Formula & Space group & Case & experiment & Functional & Remark & Result \\
\hline
BaH2 & Fm-3m & - & BaH2 (Pnma): volume 18.54 Å³/atom (diffraction) & r²SCAN & - & average volume per atom 21.1 Å3/atom \\
Si2GeO6 & C2 & - & - & GW (G₀W₀@PBE) & - & calculated bandgap energy 7.94 eV \\
TaNb3C2N2 & C2/m & +4.5% biaxial strain in the (100) plane, other dimensions held & - & GGA-PBE & - & calculated bandgap energy 0.00 eV \\
Bi2Se3 & Pnma & under biaxial strain of -4.5% in the (010) plane, other dimensions fixed & unstrained Bi2Se3 (R-3m): hole mass 0.12 m_e & LDA & doubtful & orientationally averaged effective hole mass (harmonic average) 0.640 m_e \\